Simulation summary

When PbRaSeO₆ (space group No. 149) (in the RaPbTeO₆ lattice) is calculated with HISS, the computed E_gap is 3.07 eV. When ordered Hf₀.₅Zr₀.₅O₂ (space group No. 59) is calculated with PET-MAD-S 1.6+D3(BJ) (machine-learned potential), the isotropic average of the lattice thermal conductivity tensor at 300 K is 3.644 W/mK and the directionally averaged lattice thermal conductivity at 300 K without isotope scattering is 3.649 W/mK. We ran r2SCAN meta-GGA on ZrBi₂CaO₆ (space group No. 146) (under 6 GPa pressure) and found that its total (electronic + ionic) dielectric constant is 37.4. We ran DFT-LDA on GaAg₂Ca₃ (space group No. 123) and found that its mean density of states in a window of roughly ±0.2 eV centred on EF is 0.590 states/eV per atom. When Zr₃HfC (space group No. 221) is calculated with HSE06 hybrid DFT (remark: doubtful: it includes the strain energy of another functional's geometry), the E_f is -0.28 eV atom⁻¹. When TlSbF₆ (space group No. 12) is calculated with HSE06+BSE, the Eb (lowest direct exciton) is 2.087 eV, the excitation energy of the lowest-lying bright excitonic state is 3.818 eV and the n_BSE(589 nm) is 1.649. When CsNbS2 (space group P-6m2) is calculated with r2SCAN meta-GGA, the lowest optical-branch frequency at the BZ center (negative for an imaginary mode) is 71.66 cm⁻¹. We ran HSE06 hybrid DFT on ThCaRb₂Se₄ (space group No. 10) and found that its computed minimum direct band gap is 2.823 eV. When ordered K₀.₅Na₀.₅CaBr₃ (space group No. 146) (in the KNaSr₂Br₆ lattice) is calculated with PBEsol+D3(BJ), the computed minimum direct band gap is 4.220 eV. When CF₄ phase II is calculated with HSE06+D3, the avg. NN distance rNN is 1.326 Å, the lattice angle β of the conventional cell is 119.4 degrees, the shortest F nearest-neighbour distance is 1.325 Å and the first-shell F bond distance (max.) is 1.326 Å. When GaAuLaMg (space group No. 216) is calculated with DFT (PBEsol), the Poisson's ratio (Voigt–Reuss–Hill average) is 0.369, the longitudinal sound speed in the polycrystalline material is 3.488 km/s, the polycrystalline transverse sound velocity is 1.588 km/s and the elastic Debye temperature θD is 190.1 K. When ordered In₀.₅Ga₀.₅BN₂ (space group No. 121) is calculated with vdW-DF2, the computed E_gap is 1.59 eV. When TlLa₂RbSe₄ (space group No. 187) is calculated with LDA (VWN), the computed E_gap is 1.96 eV. In experiments on unstrained GaCuS2 (I-42d), the volume is 18.75 Å³/atom (diffraction). When chalcopyrite GaCuS₂ (space group No. 122) (-1% uniaxial deformation along [110]) is calculated with r2SCAN meta-GGA, the cell volume per atom is 18.5 Å³ per atom. In the lab, Sn2Cu2Ca (C2/m) shows a = 10.943, b = 4.222, c = 4.834 Å (diffraction, on the paper's own axes). When Sn₂Cu₂Ca (space group No. 12) is calculated with DFT (PBEsol), the lattice parameter along the a axis is 10.82 Å, the b is 4.184 Å, the c is 4.796 Å, the mass density is 6.502 g/cm^3, the avg. NN distance rNN is 2.653 Å and the lattice angle β of the conventional cell is 107.8 degrees. We ran DFT (PBEsol) on OsAlO4 (space group P21/c) and found that its net spin moment is 0.10 μ_B/atom. Experiment gives ZrO2 (P42/nmc) a thermal conductivity of 2.3 W/(m K) (TZP ceramic), a thermal conductivity of 3 W/(m K) (tetragonal (Y-TZP), ceramic, yttria-stabilised) and a thermal conductivity of 3 W/(m K) (tetragonal, ceramic, yttria-stabilised (Y-TZP)). When ZrO2 (space group P42/nmc) is calculated with PET-MAD-S 1.6+D3(BJ) (machine-learned potential), the isotropic average of the lattice thermal conductivity tensor at 300 K is 4.812 W/mK, the basal-plane (⊥ c) lattice thermal conductivity at T = 300 K is 5.366 W/mK, the c-axis lattice thermal conductivity at 300 K is 3.703 W/mK and the directionally averaged lattice thermal conductivity at 300 K without isotope scattering is 4.826 W/mK. When HfGe₂ (space group No. 70) is calculated with LAK, the mean density of states in a window of roughly ±0.2 eV centred on EF is 0.295 states/eV per atom. We ran PBE0 on Al₃InBAs₅ (space group No. 160) and found that its computed E_gap is 0.89 eV. We ran AM05 on CaSc2Pt3 (space group P4/mmm) and found that its E_f is -1.06 eV atom⁻¹. We ran CHGNet 0.3.0 (machine-learned potential) on CrB-type TaB (+1.5% uniaxial deformation along [001]) (remark: without LO-TO splitting) and found that its highest-frequency Γ mode without LO–TO splitting is 392 cm⁻¹. When Al₃RuMo₂ (space group No. 194) (in the Nb₂RuAl₃ lattice) is calculated with DFT (PBEsol), the phonon-limited basal-plane resistivity at 300 K is 89.30 μΩ cm, the ρph(300 K) along c is 67.35 μΩ cm, the EPC constant λ is 0.755 and the electron mean free path at 300 K is 2.204 nm. When Cs₂SeF₂BrCl₃ (space group No. 42) is calculated with r2SCAN meta-GGA (remark: doubtful: the cell and its end members may not have kept one structure), the energy of mixing ΔE_mix (reference states: Cs₂SeF₂Cl₄ and Cs₂SeF₂Br₄, both in space group I4/mmm) is 2.225 meV per atom. We ran SevenNet-l3i5 (machine-learned potential) on Mn₂SrSb₂ (space group No. 164) (remark: not the ground state; without LO-TO splitting) and found that its highest-frequency Γ mode without LO–TO splitting is 132 cm⁻¹.